Simulation summary

ZrAuGa [#216] / HSE / average volume per atom 20 Å³ per atom
iron(III) arsenate [#9] / r2SCAN+U / average volume per atom 18 Å³ per atom; vs expt.: FeAsO4 (P21/c): volume 12.36 Å³/atom (diffraction)
YbCoC₂ [#38] / r²SCAN / average volume per atom 12 Å³ per atom
manganese ditelluride [#164] / r²SCAN / average volume per atom 27 Å³ per atom; vs expt.: MnTe2 (Pa-3): volume 27.89 Å³/atom (diffraction)
TiP₂Se₃S₃ [#147] / r²SCAN / average volume per atom 26 Å³ per atom
manganous oxide [#65] / r2SCAN+U / average volume per atom 12 Å³ per atom; vs expt.: MnO (Fm-3m): volume 11.02 Å³/atom (diffraction)
Cs3Ru2Cl9 [R3m] / r2SCAN+U / average volume per atom 29 Å³ per atom; vs expt.: Cs3Ru2Cl9 (P63/mmc): volume 28.31 Å³/atom (diffraction)
molybdenum oxide tetrachloride [#2] / r2SCAN+D4 / average volume per atom 24 Å³ per atom
HgAl₂PoTe₃ [#8] / r2SCAN+rVV10 / average volume per atom 33 Å³ per atom
Cs₂P₄O₁₁ [#5] / r²SCAN / average volume per atom 18 Å³ per atom
CsZnFeSe3 [Ama2] / r2SCAN+rVV10 / average volume per atom 28 Å³ per atom
NdTeBr [#59] / GGA-PBE / average volume per atom 42 Å³ per atom
Ca₃BiO₃I₃ [#11] / r2SCAN+rVV10 / average volume per atom 26 Å³ per atom
BaZnBiSb [#63], spin polarisation off / r²SCAN / average volume per atom 32 Å³ per atom
scheelite-type barium molybdate(VI) [#88] / r2SCAN+U / average volume per atom 17 Å³ per atom; vs expt.: volume 16.67 Å³/atom (298 K, diffraction)
RbAuI2 [I4/mcm] / HSE / average volume per atom 45 Å³ per atom
lithium metavanadate [#146] / r2SCAN+rVV10 / average volume per atom 11 Å³ per atom
Li2CaGe [Pmmn] / r²SCAN / average volume per atom 21 Å³ per atom
LiMnWF₆ [#113] / r2SCAN+U / average volume per atom 13 Å³ per atom
LiAs₄O₆Cl [#166] / r2SCAN+rVV10 / average volume per atom 17 Å³ per atom
Mg5Ni2Mn5O7 [P4/mmm] / r²SCAN / average volume per atom 11 Å³ per atom
potassium cyanide [#44] / r²SCAN / average volume per atom 23 Å³ per atom
Bi₂Fe₂Mo₂O₁₃ [#149] / r²SCAN / average volume per atom 16 Å³ per atom
AuPS₄ [#15] / r2SCAN+rVV10 / average volume per atom 26 Å³ per atom; vs expt.: AuPS4 (P-1): volume 26.50 Å³/atom (diffraction)